First-principles data

WReO6 (Cmmm); r²SCAN; lattice constant a 7.367 Å; lattice constant b 12.77 Å; lattice constant c 7.578 Å
Ga3AlN4 (Cm); GGA-PBE; lattice constant a 10.58 Å; lattice constant b 3.191 Å; lattice constant c 11.05 Å
Ir3Ge7-type trimolybdenum heptaantimonide, point defect Cd_Sb (7-fold site), 7.14% Cd-doped; GGA-PBEsol; lattice constant a 9.529 Å; mean distance from the doped site to its 7 nearest neighbours 3.048 Å; change in volume per atom -0.371 %
LaCo2As2 (I4/mmm); GGA-PBE; lattice constant a 4.070 Å; lattice constant c 10.57 Å; density 7.714 g/cm³; mean distance to the nearest neighbour 2.525 Å; shortest distance between two atoms 2.349 Å; vs measured: a = 4.054 Å (295 K, powder X-ray diffraction)
InAlAs2 (R3m), point defect Cd_In (site 2 of 2), 12.5% Cd-doped; GGA-PBEsol; lattice constant a 4.139 Å; lattice constant c 41.05 Å; mean distance from the doped site to its 4 nearest neighbours 2.592 Å; change in volume per atom -0.435 %
MgMnO2 (C2/m); r²SCAN; lattice constant a 5.232 Å; lattice constant b 3.050 Å; lattice constant c 5.327 Å
MgZnSe2 (P63mc); GGA-PBEsol; lattice constant a 4.083 Å; lattice constant c 13.43 Å
Ti4Si3Ge (Fmmm); GGA-PBE; lattice constant a 7.331 Å; lattice constant b 7.631 Å; lattice constant c 8.566 Å
Zn2SSe (P3m1), point defect Ga_Zn (next to 3 S and 1 Se), site fraction 1/18; GGA-PBEsol; lattice constant a 3.902 Å; lattice constant c 6.378 Å; mean distance from the doped site to its 4 nearest neighbours 2.489 Å; change in volume per atom 1.267 %
WMoTe4 (P-6m2), Bi substituting for Te (next to 3 W), 1 in 16; rev-vdW-DF2; lattice constant a 3.526 Å; lattice constant c 14.17 Å; mean distance from the doped site to its 3 nearest neighbours 2.883 Å; change in volume per atom 0.151 %
MgZn2S2Se (I-4m2); GGA-PBE; lattice constant a 3.978 Å; lattice constant c 16.85 Å; density 3.713 g/cm³; mean distance to the nearest neighbour 2.409 Å; shortest distance between two atoms 2.384 Å
Ge2STe (Cm); GGA-PBEsol; lattice constant a 7.141 Å; lattice constant b 3.979 Å; lattice constant c 13.09 Å
Mg3Cd3SeTe5 (P3m1), Sb substituting for Mg (site 2 of 3), 1 in 9; r²SCAN; lattice constant a 4.571 Å; lattice constant c 22.51 Å; mean distance from the doped site to its 4 nearest neighbours 3.057 Å; change in volume per atom 1.795 %
Ge11AsSi4 (P3m1), pair in the far arrangement; GGA-PBEsol; lattice constant a 7.998 Å; lattice constant c 12.84 Å; shortest distance between the two As atoms 5.595 Å
InGa3As4 (P3m1), point defect Sb_As (site 7 of 8), site fraction 1/24; r²SCAN; lattice constant a 4.084 Å; lattice constant c 27.03 Å; mean distance from the doped site to its 4 nearest neighbours 2.621 Å; change in volume per atom 0.981 %
ZnPb3O4 (P4mm), In substituting for Pb (site 3 of 3), 8.33% In; PBE+D3(BJ); lattice constant a 4.014 Å; lattice constant c 9.049 Å; mean distance from the doped site to its 4 nearest neighbours 2.208 Å; change in volume per atom -0.757 %
rubidium sulphide (Rb2S) (Pnma); GGA-PBEsol; lattice constant a 8.208 Å; lattice constant b 5.043 Å; lattice constant c 9.856 Å; density 3.305 g/cm³; mean distance to the nearest neighbour 3.252 Å; shortest distance between two atoms 3.212 Å; vs measured: Rb2S (Fm-3m): density 2912 kg/m³ (298 K)
ScCrC2 (P6_3/mmc), point defect O_C, site fraction 1/16; GGA-PBEsol; lattice constant a 3.186 Å; lattice constant c 9.114 Å; mean distance from the doped site to its nearest neighbour 2.064 Å; change in volume per atom -0.391 %
W4GeSi7 (Amm2), point defect Ga_Si (site 3 of 5), site fraction 1/14; GGA-PBE; lattice constant a 3.248 Å; lattice constant b 6.499 Å; lattice constant c 15.95 Å; mean distance from the doped site to its 10 nearest neighbours 2.681 Å; change in volume per atom 0.779 %
CsCl-type cobalt monoaluminide, point defect Zn_Al, 6.25% Zn-doped; GGA-PBE; lattice constant a 2.853 Å; mean distance from the doped site to its 8 nearest neighbours 2.488 Å; change in volume per atom 0.074 %
Fe3Co2Ni (P4/mmm); GGA-PBEsol; lattice constant a 2.838 Å; lattice constant c 8.183 Å
BiSbSeTe2 (R3m), point defect Ge_Sb, site fraction 1/7; rev-vdW-DF2; lattice constant a 4.248 Å; lattice constant c 30.39 Å; mean distance from the doped site to its 6 nearest neighbours 2.968 Å; change in volume per atom -1.097 %
Rb2Cu2Cl3Br3 (Cm); GGA-PBEsol; lattice constant a 12.14 Å; lattice constant b 6.889 Å; lattice constant c 6.152 Å; density 4.160 g/cm³; mean distance to the nearest neighbour 2.576 Å; β of the conventional cell 91.11 °
beta-trisilicon tetranitride (P6_3/m), point defect S_N (site 1 of 2), site fraction 1/16; LDA; lattice constant a 7.694 Å; lattice constant c 2.936 Å; mean distance from the doped site to its 3 nearest neighbours 2.134 Å; change in volume per atom 4.653 %